monoclinic ScSbSeTe2 (No. 12) by r2SCAN+rVV10 -> formation energy -0.94 eV per atom
tetragonal Cd2La4SrBaO10 (No. 97), constrained to the BaSrLa4Zn2O10 lattice by DFT-PBEsol (remark: without LO-TO splitting) -> highest zone-center phonon frequency 685 cm⁻¹
rhombohedral NbMgI4 (No. 166), constrained to the MgVI4 lattice by r2SCAN+D3(BJ) (remark: doubtful: a missing or small moment may come from starting with too little spin, or none) -> density of states within about 0.2 eV of the Fermi level 0.572 states/eV per atom
monoclinic AlInS2 (No. 5) by DFT (LDA) -> formation energy -0.81 eV per atom
Cd4Se3S (P-43m) by PET-OMAD-S+D3(BJ) (machine-learned potential) -> mean lattice thermal conductivity at 300 K 5.477 W/(m K), mean lattice thermal conductivity at 300 K with a single isotope of each element 5.596 W/(m K)
MgCuSe2 (Cm) by PET-OMat-S (machine-learned potential) -> formation energy -0.61 eV per atom
monoclinic Cd3MgCa2Sb4 (No. 8) by DFT-PBEsol -> formation energy -0.52 eV per atom
hexagonal BN (No. 187) by DFT (LDA) -> calculated band gap 4.19 eV [observed: optical gap = 6.04 eV (deep-UV cryogenic micro-photoluminescence of the exciton)]
Ti6Mn3TlIn2 (Cmmm) by DFT-PBEsol (remark: doubtful: it relaxed to a cell whose proportions differ from the given one's by over 8%) -> density of states within about 0.4 eV of the Fermi level 0.630 states/eV per atom, shear modulus (Hill average) 53.66 GPa, Young's modulus (Hill average) 141.7 GPa, highest zone-centre vibration of the computed cell 303.8 cm⁻¹, energy of mixing from Ti2MnIn and Ti2MnTl in the P4/mmm structure -0.070 meV/atom, Poisson's ratio (Hill average) 0.320
Cs2BiOF5 (I4mm), on the lattice of Cs2VOF5 by DFT-r2SCAN -> mean distance to the nearest neighbour 2.267 Å, mean distance from the Bi site to its first shell of neighbours 1.927 Å
monoclinic ZnN6 (No. 14), (100) plane strained biaxially by +1.5% by r2SCAN+rVV10 -> calculated smallest direct gap 4.275 eV
cubic Ti3Ge (No. 221) by r2SCAN+SOC (remark: doubtful) -> mean Fermi velocity 2.316 10⁵ m/s
tetragonal InRu3Zr2 (No. 123) by TM -> density of states within about 0.2 eV of the Fermi level 0.399 states/eV per atom
tetragonal BiLi3S4 (No. 121) by PBEsol+D3 (remark: doubtful) -> mean electron effective mass 0.71 electron masses
triclinic Cd2Mg4Te3S3 (No. 1) by DFT-HSE06 -> calculated band gap 2.50 eV
orthorhombic Zn2Ta3Zr (No. 42) by DFT-PBEsol -> resistivity at 300 K 70.3 μΩ cm